{"formula": "RhPdZnGa (110)", "sg": "P4mm", "case": "12.9 Å film", "xc": "LDA", "average DOS within approximately ±0.2 eV of the Fermi level [states/eV per atom]": 0.305}
{"formula": "BaSr2O", "sg": "Fd-3m", "case": "Hf substituting for Sr (Hf_Sr), 1 in 16", "xc": "r²SCAN", "remark": "doubtful: the cells may be in different spin or electronic states, so their differences needn't come from the stated change", "energy of substitution [eV]": -0.4}
{"formula": "AgGa2AsSe2", "sg": "F222", "xc": "HSE06", "calculated band gap [eV]": 0.9}
{"formula": "ordered CdS0.8Se0.2 (100)", "sg": "I-4", "case": "18.6 Å film", "xc": "LDA", "remark": "doubtful: it includes the strain energy of another functional's geometry", "specific surface energy [J/m2]": 0.9}
{"formula": "Zr2TaSe5Te", "sg": "P1", "case": "neutral Se-site vacancy (V_Se) (site 4 of 5), 36-atom cell, from the pure elements", "xc": "MACE-MPA-0 (machine-learned potential)", "remark": "doubtful: it includes the strain energy of another functional's geometry", "ΔEf [eV]": 2.4}
{"formula": "HfGa3", "sg": "Fmmm", "xc": "HSE06", "average DOS within approximately ±0.4 eV of the Fermi level [states/eV per atom]": 0.213}
{"formula": "YB2C2", "sg": "I4/mcm", "case": "(101) surface, 12.7 Å film", "xc": "r²SCAN", "calculated band gap [eV]": 0.0, "experiment": "bulk YB2C2 (P4/mbm): band gap 0 eV (a metal, no gap)"}
{"formula": "Pb6Se5Te", "sg": "C2/m", "xc": "PBEsol", "remark": "doubtful: the gap is so narrow that the bands may be inverted", "electron effective mass [m0]": 0.11}
{"formula": "Zr2PdSb3", "sg": "P-4m2", "case": "neutral Sb-site vacancy (V_Sb) (5-fold site), 24-atom cell, from the pure elements", "xc": "r2SCAN-L", "remark": "doubtful: it includes the strain energy of another functional's geometry", "ΔEf [eV]": 2.3}
{"formula": "WMo3S6Se2", "sg": "Imm2", "case": "neutral Se-site vacancy (V_Se), 24-atom cell, from the pure elements", "xc": "HSE06+D3(BJ)", "remark": "doubtful: it includes the strain energy of another functional's geometry", "ΔEf [eV]": 3.6}
{"formula": "ordered Sc0.5Al0.5N", "case": "(001)-oriented film, about 8 Å thick ({100} on the underlying cubic axes), with Y for the outermost Sc", "xc": "optB86b-vdW", "work function Φ [eV]": 2.3}
{"formula": "TaVGe (100)", "sg": "P4/nmm", "case": "5.4 Å film", "xc": "PBEsol", "specific surface energy [J/m2]": 2.7}
{"formula": "HfZrTa4Mo2C6", "sg": "Pm", "xc": "HSE06", "average DOS within approximately ±0.4 eV of the Fermi level [states/eV per atom]": 0.169, "excess enthalpy over a mechanical mixture of R3m HfTa2MoC3 and R3m ZrTa2MoC3 [meV/atom]": 0.285}
{"formula": "Sc3Te4 (001)", "sg": "C2/m", "case": "6.3 Å film", "xc": "EV93", "average DOS within approximately ±0.2 eV of the Fermi level [states/eV per atom]": 0.554}
{"formula": "zircon-type LaVO4", "case": "Se substituting for vanadium (Se_V), 1 in 8", "xc": "r²SCAN", "a-axis length [Å]": 7.461, "unit-cell parameter c [Å]": 6.559, "⟨d⟩ from the doped site to its 4 NNs [Å]": 1.641, "relative change in volume per atom [%]": 0.071}
{"formula": "Sr2Pd2In3", "sg": "C2/m", "case": "(001) surface, 20.9 Å film", "xc": "HSE06", "average DOS within approximately ±0.2 eV of the Fermi level [states/eV per atom]": 0.412}
{"formula": "GeSe2", "sg": "I-42d", "case": "neutral Ge-site vacancy (V_Ge), 30-atom cell, Ge-rich", "xc": "PET-OMat-S (machine-learned potential)", "ΔEf [eV]": 2.1}
{"formula": "Li3TeF", "sg": "Pm-3m", "xc": "M06-HF", "calculated band gap [eV]": 8.7}
{"formula": "Cs2BaCd2Te4 (010)", "sg": "C2/m", "case": "9.4 Å film", "xc": "HSE06", "electron affinity [eV]": 2.5}
{"formula": "YScRhPt", "sg": "P4mm", "case": "neutral Pt-site vacancy (V_Pt), 32-atom cell", "xc": "HSE06", "average DOS within approximately ±0.4 eV of the Fermi level [states/eV per atom]": 0.405}
{"formula": "Au6CuInSn8", "sg": "P-3m1", "case": "neutral Au-site vacancy (V_Au) (next to 1 Au and 6 Sn), 48-atom cell, from the pure elements", "xc": "HSE06", "remark": "doubtful: it includes the strain energy of another functional's geometry", "ΔEf [eV]": 0.9}
{"formula": "InAl5Sb5As", "sg": "Pm", "xc": "PET-MAD-S 1.6 (machine-learned potential)", "polycrystalline P-wave velocity [km s⁻¹]": 4.431, "shear sound speed (polycrystalline) [km s⁻¹]": 2.441, "Debye temperature derived from elastic moduli [K]": 262.8}
{"formula": "ScRh6As4", "sg": "P-6m2", "xc": "r²SCAN", "a-axis length [Å]": 7.210, "unit-cell parameter c [Å]": 3.720}
{"formula": "Ti2NbSi6 (001)", "sg": "C222", "case": "13.1 Å film", "xc": "BEEF-vdW", "remark": "doubtful: it includes the strain energy of another functional's geometry", "specific surface energy [J/m2]": 2.1}